Simulation summary

Cs2PbFeBr6 [Immm] was studied in DFT-HSE06, where its calculated minimum direct band gap equals 3.35 eV and its calculated band gap including spin-orbit coupling equals 3.05 eV.
C11H20N2O2 [Pc] was studied in r2SCAN+rVV10, where its calculated minimum direct band gap equals 4.91 eV.
Within DFT-HSE06, Ca2Zn2As3 [C2/m] is found to have a calculated minimum direct band gap of 0.86 eV and a calculated band gap including spin-orbit coupling of 0.81 eV.
K3P [P6_3/mmc] was studied in DFT-HSE06, where its calculated minimum direct band gap equals 0.95 eV and its calculated band gap including spin-orbit coupling equals 0.88 eV.
CaMn3(CO3)4 [R32] was studied in DFT-HSE06, where its calculated minimum direct band gap equals 5.17 eV.
Within DFT-HSE06, Ba2B2O5 [P2_1/c] is found to have a calculated minimum direct band gap of 5.53 eV and a calculated band gap including spin-orbit coupling of 5.51 eV.
Na2Ni(NH3)2(NH2)4 [I4/m] was studied in DFT-HSE06, where its calculated minimum direct band gap equals 3.60 eV and its calculated band gap including spin-orbit coupling equals 3.56 eV.
Within r2SCAN+rVV10, CaLaAgTeSe2 [Cmcm] is found to have a calculated minimum direct band gap of 1.45 eV and a calculated band gap including spin-orbit coupling of 1.37 eV.
Within DFT-HSE06, Bi2ScAlO6 [P2_1/c] is found to have a calculated minimum direct band gap of 3.84 eV, a calculated band gap including spin-orbit coupling of 3.14 eV and a calculated min. direct gap (incl. SOC) of 3.24 eV.
Tl2Te2O5 [P21/c] was studied in DFT-HSE06, where its calculated minimum direct band gap equals 3.48 eV, its calculated band gap including spin-orbit coupling equals 3.28 eV and its calculated min. direct gap (incl. SOC) equals 3.36 eV.
LiCm2HO3 [Immm] was studied in DFT-HSE06, where its calculated minimum direct band gap equals 4.07 eV and its calculated band gap including spin-orbit coupling equals 3.00 eV.
Na4MoO5 [P-1] was studied in DFT-HSE06, where its calculated minimum direct band gap equals 4.41 eV and its calculated band gap including spin-orbit coupling equals 4.38 eV.
Cr2SeS2 [Immm] was studied in DFT-HSE06, where its calculated minimum direct band gap equals 1.44 eV.
Within DFT-HSE06, C21H16O2S [P1] is found to have a calculated minimum direct band gap of 4.01 eV and a calculated band gap including spin-orbit coupling of 4.01 eV.
Rb2CrI2Cl2 [Cmce] was studied in DFT-HSE06, where its calculated minimum direct band gap equals 2.89 eV and its calculated band gap including spin-orbit coupling equals 2.88 eV.
Within r2SCAN+U, Sr3PuO6 [R-3] is found to have a calculated minimum direct band gap of 1.44 eV and a calculated band gap including spin-orbit coupling of 1.33 eV.
RbTl2ScF6 [P2_1/c] was studied in DFT-HSE06, where its calculated minimum direct band gap equals 5.74 eV, its calculated band gap including spin-orbit coupling equals 5.54 eV and its calculated min. direct gap (incl. SOC) equals 5.54 eV.
KLi2CeCl6 [R3] was studied in DFT-HSE06, where its calculated minimum direct band gap equals 4.85 eV.
BaGeF [R-3m] was studied in DFT-HSE06, where its calculated minimum direct band gap equals 0.09 eV, its calculated band gap including spin-orbit coupling equals 0.08 eV and its calculated min. direct gap (incl. SOC) equals 0.08 eV.
Within r2SCAN+U, Cs2Ni(SO4)2·6H2O [P2_1/c] is found to have a calculated minimum direct band gap of 5.08 eV.
Cs2RbAg3Sb2 [R-3m] was studied in DFT-HSE06, where its calculated minimum direct band gap equals 2.04 eV, its calculated band gap including spin-orbit coupling equals 1.78 eV and its calculated min. direct gap (incl. SOC) equals 2.02 eV.
Y2CuTiS5 [Cmc2_1] was studied in DFT-HSE06, where its calculated minimum direct band gap equals 1.78 eV.
HfTaVO6 [P4_2nm] was studied in DFT-HSE06, where its calculated minimum direct band gap equals 3.03 eV and its calculated band gap including spin-orbit coupling equals 3.02 eV.
Within r2SCAN+rVV10, Pr(ClO3)3·2H2O [P212121] (remark: 4f levels left out) is found to have a calculated minimum direct band gap of 5.70 eV.
Within DFT-HSE06, Ba2CaMoO6 [Fm-3m] is found to have a calculated minimum direct band gap of 3.51 eV and a calculated band gap including spin-orbit coupling of 3.46 eV.
Within DFT-HSE06, LaAgSe2 [R-3m] is found to have a calculated minimum direct band gap of 2.81 eV and a calculated band gap including spin-orbit coupling of 2.55 eV.
Within DFT-HSE06, monoclinic InSe is found to have a calculated minimum direct band gap of 1.86 eV and a calculated band gap including spin-orbit coupling of 1.58 eV. In the lab, InSe (R3m) shows a band gap of 1.22 eV (modulated reflectance at room temperature). In the lab, InSe (layered) shows a smallest direct gap of 1.42 eV (optical).
MgP2 [Pna21] was studied in DFT-HSE06, where its calculated minimum direct band gap equals 2.31 eV and its calculated band gap including spin-orbit coupling equals 2.04 eV.
Within DFT-HSE06, KNaY2F8 [Pmmm] is found to have a calculated minimum direct band gap of 9.35 eV and a calculated band gap including spin-orbit coupling of 8.95 eV.
KNaPb2F6 [P2_1/c] was studied in DFT-HSE06, where its calculated minimum direct band gap equals 4.95 eV, its calculated band gap including spin-orbit coupling equals 4.68 eV and its calculated min. direct gap (incl. SOC) equals 4.68 eV.
Within DFT-HSE06, double perovskite LiPr2IrO6 (remark: 4f levels left out) is found to have a calculated minimum direct band gap of 1.57 eV.
Within DFT-HSE06, Li2NpPuF8 [I-4] is found to have a calculated minimum direct band gap of 3.70 eV.